{"compound": "ScMnSi", "space_group": "P-62m", "method": "r2SCAN+rVV10", "net magnetic moment μ [Bohr magnetons per atom]": 0.00}
{"compound": "CaHf3N4", "space_group": "R-3m", "system": "start: r²SCAN", "method": "G₀W₀@r2SCAN", "hot-electron lifetime at 2 eV (G0W0) [fs]": 6.3, "hot-electron inelastic mean free path at 2 eV calculated with G0W0 [nm]": 4.3, "G0W0 hole lifetime at 2 eV [fs]": 4.8, "hole IMFP at 2 eV (G0W0) [nm]": 2.8, "hot-electron inelastic mean free path at 5 eV calculated with G0W0 [nm]": 0.8}
{"compound": "BiS2", "space_group": "C2/m", "method": "HSE06", "calculated band gap [eV]": 1.69, "experiment": "band gap 1.1 eV (monoclinic high-pressure phase, powder, UV-Vis-NIR spectroscopy)"}
{"compound": "Pd5Te", "space_group": "C2/m", "method": "r2SCAN+rVV10", "crystallographic density Dx [g/cm3]": 11.60, "decomposition energy (negative if stable) [meV per atom]": 20, "E_coh per atom [eV/atom]": 4.32, "density of states at the Fermi level [per eV per atom]": 0.69}
{"compound": "pyrite-type ZnSe2", "method": "HSE06", "calculated smallest direct band-gap energy Eg,dir [eV]": 1.93}
{"compound": "Pr2Dy3Si4", "space_group": "P21/c", "system": "(100) surface", "method": "r²SCAN", "electron work function [eV]": 4.29}
{"compound": "TlBiP2Se6", "space_group": "P21/c", "system": "(10-2)-oriented surface", "method": "r2SCAN+rVV10", "surface energy [J m⁻²]": 0.29}
{"compound": "Hf3O", "space_group": "R-3c", "method": "r²SCAN", "net magnetic moment μ [Bohr magnetons per atom]": 0.00}
{"compound": "Dy5AuTl4", "space_group": "P4/mmm", "system": "(001)-oriented surface", "method": "r²SCAN", "surface energy [J m⁻²]": 1.15}
{"compound": "CaReN3", "space_group": "C2/c", "method": "r²SCAN", "energy separation to the next conduction band at the CBM [eV]": 0.24, "minimum energy spacing between the highest and second-highest valence bands near the band edge [eV]": 0.00, "mh* along the lightest direction [mₑ]": 2.73, "mh* along the heaviest direction [mₑ]": 3.51, "energy separation between the VBM and the opposite-spin valence band edge [eV]": 0.00, "energy separation between the highest and second-highest valence bands at the VBM k-point [eV]": 0.05}
{"compound": "DyMnFe", "space_group": "Imma", "system": "double counting: fixed, bands: r2scan, kelvin: 600, wavelength: 5000", "method": "r2SCAN+DMFT at 600 K with a fixed double counting, paramagnetic, from the conductivity under 0.5 eV", "ħω_p (DMFT, σ(ω) integrated from 0 to 0.5 eV) [eV]": 4.10}
{"compound": "La2IrCu3", "space_group": "R-3m", "system": "spin-orbit: if heavy", "method": "Ziman's formula (on r2SCAN's electron-phonon coupling, with PBEsol's spin-orbit correction)", "temperature coefficient of the phonon-limited resistivity at 300 K (r2SCAN, with any spin-orbit correction) [% per K]": 0.339}